Computed values

## B2InN3, two-dimensional crystal
DFT-HSE06 results
electron affinity: 1.55 eV

## LuAl3O6 (R3)
DFT-r2SCAN results
bulk modulus K: 210 GPa

## pyrochlore yttrium zirconate
r²SCAN+D3(BJ) results
E_f: -3.83 eV per atom
experiment: Y2Zr2O7 (Fm-3m): formation enthalpy = -985.18 kcal/mol (298 K)

## karrooite (magnesium dititanate) (Cmcm), +2% biaxial strain in the (001) plane, other dimensions held
GFN1-xTB (tight binding) results
E_strain: 7.463 meV/atom
mean biaxial stress (tension positive): 5.716 GPa

## CuSi2Zn (Pmn21)
PET-OMat-S (machine-learned potential) results
remark: without LO-TO splitting
highest phonon wavenumber at q = 0 (without LO–TO splitting): 339 cm⁻¹

## HfTi3Si4 (Pm), +2% biaxial strain in the (001) plane
DFT-PBEsol results
D(E) averaged from about 0.2 eV below to about 0.2 eV above EF: 0.301 states/eV per atom
E_strain: 10.56 meV/atom
mean biaxial stress (tension positive): 5.503 GPa

## Ge6WZr2 (C222)
DFT-PBEsol results
atomic volume: 16.6 Å³/atom

## C2SiTi3 MAX phase, +0.8% biaxial strain in the (0001) plane
MACE-MPA-0 (machine-learned potential) results
E_strain: 2.185 meV/atom
mean biaxial stress (tension positive): 3.579 GPa

## antimony(III) sulfide (R-3m), +0.5% biaxial strain in the (0001) plane
PBE+D3(BJ) results
out-of-plane strain ε⊥ for the (0001) orientation: -0.523 %

## CaF12Pt2Zn (P-1)
DFT-PBE results
remark: doubtful
effective mass of electrons: 3.50 m₀

## Nb2P3Ta (Cm), +4.5% shear strain between [001] and [010]
DFT-PBEsol results
average nearest-neighbor distance: 2.474 Å
distance from tantalum to the closest atom in its first coordination shell: 2.475 Å
distance from tantalum to the furthest atom in its first coordination sphere: 2.577 Å

## Al2O6SrZr (P4/mmm)
DFT-PBE results
hole effective mass (harmonic mean over directions): 0.800 m₀

## Ag2Bi2O3S (Imm2)
r²SCAN+D3(BJ) results
hole effective mass (harmonic mean over directions): 0.188 m₀

## ordered Hf0.25Zr0.75S2 (C2/c)
MACE-MPA-0+D3(BJ) (machine-learned potential) results
atomic volume: 20.1 Å³/atom

## hafnium(IV) carbide (R3m), -1.2% biaxial strain in the (11-20) plane
DFT-PBEsol results
E_strain: 1.587 meV/atom
mean biaxial stress (tension positive): -1.181 GPa

## ordered Mg0.25Zn0.75O (P-43m), +3% uniaxial strain along [001]
DFT-PBE results
E_strain: 2.157 meV/atom
uniaxial normal stress (compression negative): 2.009 GPa

## elemental selenium (P3121), +1.2% biaxial strain in the (0001) plane
PBE+D3(BJ)+SOC results
calculated min. direct gap: 0.479 eV
experiment: unstrained Se (P3221): smallest direct gap = 1.95 eV (at an unstated temperature)

## AlIn3N7Sc3 (Cm)
PBE+rVV10L results
remark: doubtful: it includes the strain energy of another functional's geometry
E_f: -0.88 eV per atom

## NiPd (P-6m2), +2.25% biaxial strain in the (10-10) plane
SCAN results
remark: doubtful: the cells may be in different spin or electronic states, so their differences needn't come from the stated change
D(E) averaged from about 0.2 eV below to about 0.2 eV above EF: 1.548 states/eV per atom
Fermi-surface average of vF: 2.617 10⁵ m/s
spin polarization P close to the Fermi level: -81.38 %
maximum spin magnetic moment on a single atom: 0.939 μB

## hcp metallic silver (P63/mmc)
DFT-PBE results
D(E) averaged from about 0.2 eV below to about 0.2 eV above EF: 0.288 states/eV per atom
Fermi-surface average of vF: 12.97 10⁵ m/s
VRH shear modulus G: 29.46 GPa
Hill-averaged Young's modulus: 79.87 GPa
elastic stiffness coefficient c11: 132.4 GPa
elastic stiffness coefficient c12: 78.93 GPa
experiment: Ag (Fm-3m): Young's modulus = 75 GPa (annealed); Ag (fcc, Fm-3m): shear modulus = 30.3 GPa

## Al4C2Sn (R3m)
PET-MAD-S 1.6 (machine-learned potential) results
E_f: 0.05 eV per atom

## InN5Sc2Y2 (R3m), -0.75% uniaxial strain along [0001]
RPBE results
calculated min. direct gap: 1.267 eV

## AlAsPTl (P3m1)
DFT-PBE results
atomic volume: 26.1 Å³/atom

## KOTeV (Pmm2)
DFT-HSE06 results
net magnetic moment μ: 0.58 μ_B/atom